crystal	space group	case	observed	functional	remark	result
RbLiMoO4	Cm	-	-	r2SCAN meta-GGA	-	calculated Eg 4.93 eV
Mn2OSe	I-42d	-	-	r2SCAN meta-GGA	-	magnetization M 0.00 μ_B/atom
Mg3Bi2	Ia-3	no spin	Mg3Bi2 (P-3m1): formation enthalpy -30.3 kcal/mol, or -0.263 eV/atom (298 K)	r2SCAN meta-GGA	-	formation energy from the elements -0.33 eV/atom
Mn(OH)Cl	Pmn21	-	-	r2SCAN+U+rVV10	-	maximum magnetic moment on an individual atom 4.24 μB; magnetisation μ0M 0.00 T; E(lowest non-FM order) − E(FM) -29.6 meV per magnetic atom
Rb2LiInI6	R-3	-	-	HSE06 hybrid DFT	-	calculated minimum vertical gap between the valence and conduction bands 1.96 eV
WReCo2Si2	Cmc21	-	-	r2SCAN meta-GGA	-	magnetization M 0.00 μ_B/atom
BaSrCo2O5	P4/mbm	transition: Néel	-	r2SCAN+U fit to orders, mean field	-	mean-field T_N from exchange constants fitted to magnetic orderings 954 K
Sr2BN2I	P63/mmc	-	Sr2BN2I (P21/m): volume 23.97 Å³/atom (diffraction)	r2SCAN+rVV10	-	average volume per atom 23.1 Å³/atom
LiBe2AlO4	I-4	-	-	r2SCAN meta-GGA	-	average volume per atom 8.2 Å³/atom
V2Be3Ge	P63/mmc	no spin	-	r2SCAN meta-GGA	-	rigidity modulus 152 GPa; Young's modulus 354 GPa
GeSiH6Br2	Pc	-	-	r2SCAN+D4	-	average volume per atom 17.4 Å³/atom
LiMnNiSn	F-43m	-	-	r2SCAN meta-GGA	-	maximum magnetic moment on an individual atom 3.91 μB; magnetisation μ0M 0.83 T; abs(P(EF)) 30 %; E(lowest non-FM order) − E(FM) 149.9 meV per magnetic atom
CuO	P6222	-	CuO (C2/c): shear modulus 47 GPa (polycrystal, measured elastic data extrapolated to full density), Young's modulus 125 GPa (polycrystal, measured elastic data extrapolated to full density)	DFT (PBE)	-	rigidity modulus 33 GPa; Young's modulus 94 GPa
TbHO	Pnma	-	-	r2SCAN meta-GGA	-	average volume per atom 12.7 Å³/atom
Ru2TaIn	Fm-3m	-	-	r2SCAN meta-GGA	-	calculated Eg 0.00 eV
KSc2InSe4	C2/m	-	-	r2SCAN+rVV10	-	formation energy from the elements -1.63 eV/atom
rhombohedral BiFeO3	R3c	-	density 8.37 g/cm³	r2SCAN+U	-	volumetric mass density 8.29 g/cc; ΔE vs. competing phases 4 meV atom⁻¹
Nb2Rh6B	Fm-3m	-	-	r2SCAN meta-GGA	-	volumetric mass density 10.91 g/cc; ΔE vs. competing phases 8 meV atom⁻¹; energy of cohesion 6.31 eV/atom; density of states at the Fermi level 0.55 per eV per atom
LiCuO2	Fd-3m	-	-	r2SCAN meta-GGA	-	volumetric mass density 4.98 g/cc; ΔE vs. competing phases 23 meV atom⁻¹; energy of cohesion 4.05 eV/atom
cubic Rb2PdI6	-	-	-	DFT (PBE)	-	volumetric mass density 4.56 g/cc; ΔE vs. competing phases 17 meV atom⁻¹; energy of cohesion 2.22 eV/atom; density of states at the Fermi level 0.14 per eV per atom
LaRuB	P4/nmm	-	-	DFT (PBE)	-	volumetric mass density 6.64 g/cc; ΔE vs. competing phases 103 meV atom⁻¹; energy of cohesion 6.09 eV/atom; density of states at the Fermi level 0.88 per eV per atom
K2Hg3S4	Ibam	-	-	r2SCAN meta-GGA	-	formation energy from the elements -0.69 eV/atom
Mn2Cr3O10	P42/mnm	-	-	r2SCAN+U	the magnetic order is undecided	magnetization M 0.00 μ_B/atom
RbMnCl4	Amm2	-	-	r2SCAN+U+rVV10	-	volumetric mass density 2.77 g/cc; ΔE vs. competing phases 83 meV atom⁻¹; density of states at the Fermi level 0.10 per eV per atom
Tl2NiPdF6	Fm-3m	-	-	DFT (PBE)	-	volumetric mass density 7.45 g/cc; ΔE vs. competing phases 3 meV atom⁻¹; energy of cohesion 3.53 eV/atom
NaB3O5	C2/c	-	-	r2SCAN+rVV10	-	K0 62 GPa
K2MoO4	P-3m1	-	-	HSE06 hybrid DFT	-	calculated minimum vertical gap between the valence and conduction bands 6.13 eV
Fe2TaVO6	R3	-	-	r2SCAN meta-GGA	-	volumetric mass density 6.85 g/cc; energy of cohesion 6.16 eV/atom
Sr3Ge2N2	P21/m	-	-	DFT (PBE)	-	volumetric mass density 4.56 g/cc; ΔE vs. competing phases -10 meV atom⁻¹; energy of cohesion 3.92 eV/atom; density of states at the Fermi level 0.16 per eV per atom
KIrHg3	Pm-3m	-	-	r2SCAN meta-GGA	-	volumetric mass density 9.52 g/cc; ΔE vs. competing phases 113 meV atom⁻¹; energy of cohesion 1.97 eV/atom; density of states at the Fermi level 0.27 per eV per atom
PSeS	Fdd2	-	-	HSE06 hybrid DFT	-	calculated Eg 2.10 eV
KMgP	P213	-	-	r2SCANh	-	average volume per atom 27.5 Å³/atom